- theta-Al2O3, (100) face, slab thickness = 5.7 Å: WC (remark: doubtful: it includes the strain energy of another functional's geometry) surface formation energy 0.96 J m-2 [experimental value: Al2O3 (phase not stated): mean surface energy 0.905 J/m² (face)]
- orthorhombic SnSe [Pnma], two-dimensional crystal, 2-layer: LDA (remark: doubtful) computed Eg 0.79 eV [experimental value: SnSe (alpha phase monolayer, staggered black-phosphorus type, Pnma): band gap 2.12 eV (monolayer, film, 4.2 K, scanning tunneling spectroscopy)]
- β-Sn3N4 [P63/m], (0001) surface, 8.7 Å film: r2SCAN ionisation energy 5.91 eV [experimental value: Sn3N4 (Fd-3m): ionisation energy 5.9 eV (film)]
- ordered Ga0.5Al0.5As [Cm], (010) face, slab thickness = 8.0 Å: HSE06@PBE computed Eg (direct) 2.146 eV
- TiSi, thin (001)-oriented layer, ~10 Å thick, outermost Si replaced by Al: AM05 density of states N(E) averaged over approximately EF ± 0.2 eV 0.825 states/eV per atom, spin polarization ratio near the Fermi energy -5.88 %, largest atomic spin magnetic moment 0.721 μ_B
- B5AlSb6 [P3m1]: PBE density of states N(E) averaged over approximately EF ± 0.4 eV 0.105 states/eV per atom
- HfO2 [Pca21], (100) face, slab thickness = 10.5 Å: HSE06@PBE computed Eg 5.91 eV [experimental value: bulk HfO2 (phase not stated): band gap 5.5 eV (approximate)]
- TiNb2CN2 [P-3m1], (10-10) face, slab thickness = 5.4 Å: MACE-MPA-0 (machine-learned potential) surface formation energy 2.34 J m-2
- ordered In0.5Al0.5N [P3m1]: LDA computed maximum bandgap in the neighbourhood of the Fermi energy 0.953 eV, computed HOMO-LUMO gap 0.953 eV [experimental value: In0.5Al0.5N (alloy, wurtzite, P63mc): optical gap 2.56 eV (film, sputtered on sapphire, degenerate n-type 10^20-10^21 cm-3, Burstein-Moss shifted)]
- YAlO3 [Pnma], (100) face, slab thickness = 8.0 Å: LDA ionisation energy 6.57 eV
- ordered Hf0.75Zr0.25S2 [P-3m1], Ta_Hf center (site 1 of 2), 1 out of 9: LDA (remark: doubtful: the moment doesn't fit the electron count, so bands are partly filled on this k-mesh) net μ_spin per cell 0.618 μ_B, largest atomic spin magnetic moment 0.202 μ_B
- TiMoAl6 [C2/m], Zn_Al center (next to 8 Al, 3 Mo and 1 Ti), 1 out of 18: r2SCAN unit-cell parameter a 9.260 Å, unit cell dimension b 3.763 Å, c-axis lattice parameter 7.599 Å, average nearest-neighbor distance at the 12-coordinate dopant site 2.771 Å, change in average atomic volume -0.266 %
- HfNI [R-3m], sheet, 1 layer: r2SCAN mh* (harmonic average over directions) 0.438 m_0
- wurtzite ZnS: PBE unit-cell parameter a 3.846 Å, c-axis lattice parameter 6.308 Å [experimental value: a = 3.82, c = 6.26 Å (wurtzite, 300 K)]
- ordered Mg0.5Cd0.5O [P4/mmm]: rVV10 G_Hill 65.84 GPa, E_Hill 170.4 GPa, energy of mixing ΔE_mix (reference states: CdO and MgO, both in space group Fm-3m) 156.7 meV atom⁻¹, νH 0.294, polycrystalline longitudinal sound velocity 6.247 km s⁻¹, polycrystalline shear wave velocity 3.373 km s⁻¹
- ordered In0.2Ga0.4Al0.4Sb [R3m], (11-20) face, slab thickness = 8.9 Å: PBE ionisation energy 4.68 eV
- Bi2Te3-type In2Te3 [R-3m], (11-20) face, slab thickness = 8.6 Å: PBE electron affinity (EA) 4.83 eV
- B2 CoAl [Pm-3m], (110) face, slab thickness = 8.0 Å: revPBE (remark: doubtful: it includes the strain energy of another functional's geometry) surface formation energy 2.01 J m-2
- Bi8Te3Se3 [C2/m]: PBEsol (remark: doubtful: it includes the strain energy of another functional's geometry) formation energy per atom -0.19 eV atom⁻¹
- MoTe4Br [P-1]: LDA average volume per atom 28.8 Å3/atom
- MgSiO3 [C2/m], (100) face, slab thickness = 5.2 Å: PBE computed Eg (direct) 3.011 eV [experimental value: bulk MgSiO3 (enstatite, Pbca): band gap 8.8 eV (300 K, normal-incidence specular reflectance)]
- chalcostibite CuSbS2, (100) face, slab thickness = 15.0 Å: HSE06 computed Eg (direct) 1.281 eV [experimental value: bulk CuSbS2 (orthorhombic chalcostibite, Pnma): smallest direct gap 1.41 eV (powder, UV-VIS-NIR diffuse reflectance)]
- GaAl2N3 [Cmc21], V_N^{0} center (next to 4 Al), 24-atom simulation cell: LDA (remark: doubtful) net μ_spin per cell 0.123 μ_B, largest atomic spin magnetic moment 0.005 μ_B
- PdCu2O4 [C2/c], N_O center, 1 out of 16: PBEsol unit-cell parameter a 7.539 Å, unit cell dimension b 10.02 Å, c-axis lattice parameter 5.331 Å, average nearest-neighbor distance at the 3-coordinate dopant site 1.900 Å, change in average atomic volume -0.628 %
- Ta4CrW3N8 [P3m1]: PBEsol magnetic moment 0.15 μB/atom
- Al3BN4, sheet: r2SCAN+D4 electron affinity (EA) 2.14 eV
- CdV2O6 [C2/m]: PBE+D2 (remark: doubtful: it includes the strain energy of another functional's geometry) formation energy per atom -2.11 eV atom⁻¹
- ZrSiO4 [I41/amd], (110) surface, 9.4 Å film: PBE0@PBE electron affinity (EA) 2.34 eV
- ordered Si2.5Ge0.5N4 [Pm], C_N center (site 3 of 8), 1 out of 16: PBE substitution energy 3.09 eV
- Tl2VCS [P-6m2], (11-20) face, slab thickness = 3.5 Å: r2SCAN largest atomic spin magnetic moment 0.990 μ_B
- ordered In0.5Al0.5B2N3 [Cm], V_B^{0} center (site 4 of 4), 36-atom simulation cell: PBEsol average outward displacement of the defect's nearest neighbors 0.262 Å, largest displacement of a host atom 0.318 Å
- ordered Mg0.25Cd0.25Zn0.5O [R3m]: PBEsol G_Hill 32.60 GPa, E_Hill 89.96 GPa, elastic modulus C11 179.1 GPa, elastic modulus C12 96.00 GPa